Computed values

1. trigonal GaGe$_2$InTe$_5$ (space group P3m1), keeping the ScGe$_2$InTe$_5$ lattice: optB86b-vdW mean density of states in a window of roughly ±0.2 eV centred on E$_F$ 0.336 states/eV per atom
2. ZrTi5N6 (space group C2/m): DFT-PBEsol mean density of states in a window of roughly ±0.4 eV centred on E$_F$ 0.409 states/eV per atom
3. tetragonal zirconium trialuminide, (001)-plane biaxial strain: +1.5%: DFT-PBE V/N 18 Å^3/atom; vs experiment: unstrained ZrAl3 (I4/mmm): volume = 17.34 Å³/atom (diffraction)
4. rhombohedral ordered Si$_{1.5}$Ge$_{1.5}$N$_4$ (space group R3): DFT-PBEsol V/N 10 Å^3/atom
5. monoclinic Ir$_3$O$_8$Ti (space group C2/m): DFT-PBEsol V/N 11 Å^3/atom
6. hexagonal manganese monotelluride (space group P6$_3$/mmc), uniaxial strain ε = -1% along [11-20]: TPSS (remark: not the ground state) mean density of states in a window of roughly ±0.2 eV centred on E$_F$ 0.836 states/eV per atom, average band velocity magnitude at E$_F$ 3.803 10⁵ m/s, DOS spin polarization near E$_F$ -26.23 %, largest local spin magnetic moment μ$_{spin}$ 3.669 Bohr magnetons; vs experiment: MnTe (P63/mmc): ordered moment = 4.62 μB (for Mn, at 2 K, by neutron diffraction, on a single crystal)
7. monoclinic Ge$_2$In$_2$STe$_4$ (space group Cm), at 4 GPa: DFT-PBEsol V/N 25 Å^3/atom
8. trigonal Au$_2$CoIn$_3$ (space group P3m1): PW91 magnetic moment 0.2 μB/atom